Calculated properties

Compound, Space group, System, Theory, Result, expt.
PdTe₂ (palladium ditelluride), "P3̄m1, No. 164", -, PBEsol, volume 24 Å³ per atom, "volume 23.90 Å³/atom (113 K, diffraction)"
La1 Pd1 Si1, "P6̄m2, No. 187", +1.2% uniaxial strain along [1-100], LAK, "density of states within about 0.2 eV of the Fermi level 0.687 states/eV per atom; mean Fermi velocity 4.185 10⁵ m/s; energy relative to the unstrained cell 0.836 meV/atom; uniaxial stress, positive in tension 0.984 GPa", -
Au1 Sb2 Sn1, "Cmmm, No. 65", at 2 GPa, PBEsol, volume 25 Å³ per atom, -
Na1 Nb1 Se2, "P6₃/mmc, No. 194", -, HSE06@PBE, calculated smallest direct gap 1.659 eV, -
Al2 Cd1 La1 Pt2, "P3̄m1, No. 164", -, LDA, volume 19 Å³ per atom, -
Ag1 Cu1 Ga2 O4, "P6̄m2, No. 187", at 4.5 GPa, HSE06, volume 11 Å³ per atom, -
NbMoN, P4/nmm, +2% biaxial strain in the (001) plane, HSE06, lowest optical phonon at the zone centre (negative if imaginary) 136.9 cm⁻¹, -
Al9 Cu1 Mo1 W1, "P312, No. 149", -, PBEsol, volume 15 Å³ per atom, -